DFT results

CdGa4P4Se (R3m), -0.5% uniaxial strain along [0001]; DD-r2SCANH; calculated smallest direct gap 2.298 eV
SbB₃P₂As₂ (#156); SevenNet-l3i5 (machine-learned potential); lowest optical phonon at the zone centre (negative if imaginary) 15.78 cm⁻¹
ordered Hf₀.₂Ti₀.₈S₀.₈Se₁.₂ (#156), -2.4% uniaxial strain along [1-100]; r2SCAN+D3(BJ); lowest optical phonon at the zone centre (negative if imaginary) 15.25 cm⁻¹
PtK₂S₂ (#71); r2SCAN; longest distance from K to its first shell of neighbours 4.128 Å
V₂Sr₃O₈ (#166); HSE06; calculated band gap 5.37 eV [experimental value: band gap 3.75 eV (powder, UV-vis diffuse reflectance)]
ScSeF (#12); HSE06+D3(BJ); bulk modulus 82 GPa
wurtzite ZnS, +2% biaxial strain in the (10-10) plane, other dimensions held; LDA; calculated band gap 1.71 eV [experimental value: unstrained ZnS (2H, P63mc): band gap 3.91 eV (2 K, gap at Gamma)]
ordered LiAlTe₀.₅Se₁.₅ (#5); PET-OMAD-S (machine-learned potential); transverse speed of sound in a polycrystal 2.054 km/s; elastic Debye temperature 235.7 K
CsSbS₂ (#160); PBEsol+D3(BJ); hole mass (harmonic mean over directions) 1.280 m_e
K2AgYI6 (R3); r2SCAN; hole mass (harmonic mean over directions) 0.847 m_e
InLuOSe₂ (#129); HSE06; mean electron mass 0.18 electron masses
YZn2GaAl (Imm2); MS2 (remark: doubtful: it includes the strain energy of another functional's geometry); energy of formation -0.47 eV per atom
Ir₂VW (#123); PBEsol; resistivity times mean free path, ρλ (mean over directions) 6.178 10⁻¹⁶ Ω m²; resistivity times mean free path, ρλ (in the basal plane) 5.401 10⁻¹⁶ Ω m²; resistivity times mean free path, ρλ (along c) 8.675 10⁻¹⁶ Ω m²; Poisson's ratio (Hill average) 0.282; longitudinal speed of sound in a polycrystal 5.486 km/s; transverse speed of sound in a polycrystal 3.021 km/s
CoN (#216), -4.5% uniaxial strain along [110]; r2SCAN; density of states within about 0.2 eV of the Fermi level 0.699 states/eV per atom; mean Fermi velocity 4.939 10⁵ m/s; energy relative to the unstrained cell 10.41 meV/atom; uniaxial stress, positive in tension -7.993 GPa
GaFe₇ (#139), +3% biaxial strain in the (110) plane; r2SCAN; lattice constant a 4.051 Å; lattice constant c 11.86 Å; density 7.879 g/cm³; mean distance to the nearest neighbour 2.500 Å; shortest distance from Fe to its first shell of neighbours 2.489 Å; longest distance from Fe to its first shell of neighbours 3.036 Å
VMgN₂ (#166); r2SCAN; energy of formation -1.20 eV per atom
ZrTaCN (#25); r2SCAN; density 10.70 g/cm³; mean distance to the nearest neighbour 2.240 Å; lattice constant a 3.141 Å; lattice constant b 5.431 Å; lattice constant c 5.424 Å; mean distance from the Ta site to its 6 nearest neighbours 2.227 Å
CaGa2As2 (R-3m); HSE06; calculated band gap 0.40 eV
AlGaPtRu (#216); HISS; bulk modulus 236 GPa
Al₂In₂Sc₃N₇ (#166), +1% biaxial strain in the (0001) plane; PBE0; volume 10.9 Å³ per atom
CdAt₂ (#164); r2SCAN+rVV10; calculated band gap 1.82 eV
ZnGaInO₄ (#160), at 4 GPa; MACE-MPA-0 (machine-learned potential); volume 11.9 Å³ per atom
HgBe3S2Se2 (Pmm2), +1.6% biaxial strain in the (001) plane; evGW0@r2SCAN; calculated band gap 2.85 eV
In₄Ba₃O₉ (#148); PBEsol (remark: without LO-TO splitting); top optical phonon 667 cm⁻¹